Simulation summary

rhombohedral manganese phosphorus triselenide [R-3, No. 148] / PBEsol+DMFT at 600 K, paramagnetic / max. local √⟨m_z²⟩ (DMFT) 4.80 μB / largest long-lived local moment of the paramagnet along a single axis from dynamical mean-field theory 4.8 μB / PM-phase electronic gap within DMFT 2.1 eV; vs experiment: optical gap = 2.5 eV
tetragonal CuCaRb2F6 [P4/mmm, No. 123] / DFT (r2SCAN) / ΔH_f -3.0 eV atom⁻¹
cubic cesium hexabromobismuthate(III) [Fm-3m, No. 225] / hybrid DFT (HSE06) / computed energy band gap 4.2 eV
TlTaO3 [Ima2] / DFT (r2SCAN) / volume 15 Å^3/atom
trigonal ZrLi2P2 [P-3m1, No. 164] / r2SCAN+rVV10 / net spin moment 0.0 Bohr magnetons per atom
triclinic Li3Na2Si2H13 [P-1, No. 2] / DFT (r2SCAN) / volume 9 Å^3/atom
orthorhombic Sc2BaOF6 [Amm2, No. 38] / DFT (r2SCAN) / volume 14 Å^3/atom
jadeite (NaAlSi2O6) [C2/c] / DFT-PBE / volume 10 Å^3/atom; vs experiment: volume = 10.03 Å³/atom (139 K, diffraction)
trigonal Na6O8S2 [P3m1, No. 156] / DFT (r2SCAN) / volume 14 Å^3/atom
monoclinic Nb2Br5Cl3 [Cc, No. 9], NM calculation / r2SCAN+D4 / ΔH_f -1.2 eV atom⁻¹
NiIrO4 [Cmmm] / r2SCAN+U / D_calc 8.42 g/cc / energy relative to competing phases -8 meV atom⁻¹ / D(E_F) 0.25 per eV per atom
tetragonal MnSrN2 [I-42d, No. 122] / DFT (r2SCAN) / ΔH_f -0.7 eV atom⁻¹
trigonal Be3SeS2 [P3m1, No. 156] / DFT (r2SCAN) / ΔH_f -1.1 eV atom⁻¹
hexagonal Zn4RbAs3 [P-6m2, No. 187] / r2SCAN+rVV10 / net spin moment 0.0 Bohr magnetons per atom
monoclinic Ni3Cu2O5 [C2/c, No. 15] / DFT (r2SCAN) / ΔH_f -1.0 eV atom⁻¹
rosiaite-type lead metaantimonate / r2SCANh / ΔH_f -1.5 eV atom⁻¹
Sr2AlAsO6 [Fm-3m] / DFT (r2SCAN) / ΔH_f -2.7 eV atom⁻¹
orthorhombic MnNa2Te2 [Ibam, No. 72] / DFT (r2SCAN) / largest atom-resolved magnetic moment 4.22 μB / magnetisation μ_0M 0.00 T / lowest energy among non-FM spin configurations, referenced to FM -185 meV per magnetic atom
Ba4Ca2Bi3 [I4/mmm] / DFT (r2SCAN) / volume 41 Å^3/atom
tetragonal vanadium(II) fluoride [I4_1/amd, No. 141] / a study of an altermagnet's splitting in HSE06 (with r2SCAN+U's k-mesh correction) / average altermagnetic spin splitting (HSE06) 0.048 eV
orthorhombic PtNiGe [Pnma, No. 62] / DFT (r2SCAN) / ΔH_f -0.3 eV atom⁻¹
monoclinic TlLuC2O6 [C2/c, No. 15] / PBE0 / computed energy band gap 6.4 eV
orthorhombic Cu2TlIBr2 [Cmcm, No. 63] / DFT (r2SCAN) / D_calc 5.94 g/cc / energy relative to competing phases 12 meV atom⁻¹ / cohesion energy 2.80 eV atom⁻¹
Rb2TeO4 [I-4] / hybrid DFT (HSE06) / computed minimum direct band gap 4.87 eV
trigonal BeMgSi3C4 [P3m1, No. 156] / DFT-PBE / net spin moment 0.0 Bohr magnetons per atom
monoclinic In2BaO4 [P2_1/m, No. 11] / DFT-PBEsol / D_calc 6.30 g/cc
ZrNbRe2 [Fm-3m], (110) surface / DFT (r2SCAN) / WF 4.4 eV
monoclinic Hf2Tl5F13 [C2/m, No. 12] / DFT-PBE / computed minimum direct band gap 4.78 eV
tetragonal BiHoSe [P4/nmm, No. 129] / DFT (r2SCAN) / ΔH_f -1.4 eV atom⁻¹
trigonal Fe5NiNa3F18 [P321, No. 150] / r2SCAN+U / ΔH_f -2.7 eV atom⁻¹
triclinic Co8K5S10 [P1, No. 1] / DFT (r2SCAN) / net spin moment 0.2 Bohr magnetons per atom
cubic Mn4NaO8 [F-43m, No. 216] / DFT (r2SCAN) / ΔH_f -2.0 eV atom⁻¹